DFT results

Q: What does r²SCAN+rVV10 give for YC6Te2 in P-3m1, No. 164?
A: The volume per atom is 18.7 Å^3/atom.

Task: estimate the DFT-PBE result for SrRh2P2 in I4/mmm, No. 139.
Answer: volume per atom 18.6 Å^3/atom

Task: estimate the DFT-PBE result for Cs4TiTe4 in P42/nmc, No. 137.
Answer: volume per atom 51.7 Å^3/atom

Task: estimate the DFT-r2SCAN result for ScPtCd2 in Cmcm, No. 63.
Answer: volume per atom 20.0 Å^3/atom

Task: estimate the r²SCAN+U result for FeMoO5 in P-1, No. 2.
Answer: volume per atom 13.3 Å^3/atom

Task: estimate the DFT-r2SCAN result for Yb2ScSi2 in P4/mbm, No. 127.
Answer: volume per atom 22.2 Å^3/atom

Q: What does DFT-r2SCAN give for Sc2PdAl3 in R-3m, No. 166?
A: The volume per atom is 17.4 Å^3/atom.

Task: estimate the DFT-r2SCAN result for CaIrZn2 in Cmcm, No. 63.
Answer: volume per atom 18.9 Å^3/atom

In the lab, SrAg5 (P6/mmm) shows a volume of 21.47 Å³/atom (diffraction).
Q: What does DFT-PBE give for SrAg5 in P6/mmm, No. 191?
A: The volume per atom is 22.3 Å^3/atom.

Task: estimate the DFT-r2SCAN result for K2Zn2W3O12 in C2.
Answer: volume per atom 19.6 Å^3/atom

Q: What does r²SCAN+rVV10 give for Ba2Pt in P-3m1, No. 164?
A: The volume per atom is 44.6 Å^3/atom.

Task: estimate the r²SCAN+rVV10 result for Cs2AuBi in Cmme, No. 67.
Answer: volume per atom 43.8 Å^3/atom

Task: estimate the r²SCAN+rVV10 result for InSn2Ge2Te in P-3m1, No. 164.
Answer: volume per atom 30.9 Å^3/atom

Task: estimate the DFT-r2SCAN result for Y2OsIr3B4 in C2, No. 5.
Answer: volume per atom 14.6 Å^3/atom

Q: What does DFT-PBE give for K2BaSn4 in I41md?
A: The volume per atom is 42.7 Å^3/atom.

Q: What does DFT-PBE give for NaFeO3 in R-3, No. 148?
A: The volume per atom is 11.3 Å^3/atom.

Q: What does r²SCAN+rVV10 give for CsCaI3 in P63/mmc, No. 194?
A: The volume per atom is 45.5 Å^3/atom.

Q: What does r²SCAN+rVV10 give for AgFe2GaTe4 in I-42m, No. 121?
A: The volume per atom is 28.8 Å^3/atom.

Task: estimate the DFT-r2SCAN result for Ba12Ni2Sn5 in P3, No. 143 (spin-unpolarized).
Answer: volume per atom 40.9 Å^3/atom

Task: estimate the r²SCAN+D4 result for (CNCl)3(CO2) in Pmm2, No. 25.
Answer: volume per atom 18.9 Å^3/atom

Q: What does r²SCAN+rVV10 give for Cs2MgI4 in P21/m?
A: The volume per atom is 47.0 Å^3/atom.

Task: estimate the r²SCAN+D4 result for ZrTe4Cl4 in Cm, No. 8.
Answer: volume per atom 31.0 Å^3/atom

Q: What does r²SCAN+U give for Cs3Co3FeO8 in P-4, No. 81?
A: The volume per atom is 19.0 Å^3/atom.

Q: What does DFT-r2SCAN give for ScHfIr8 in P4/m, No. 83?
A: The volume per atom is 15.2 Å^3/atom.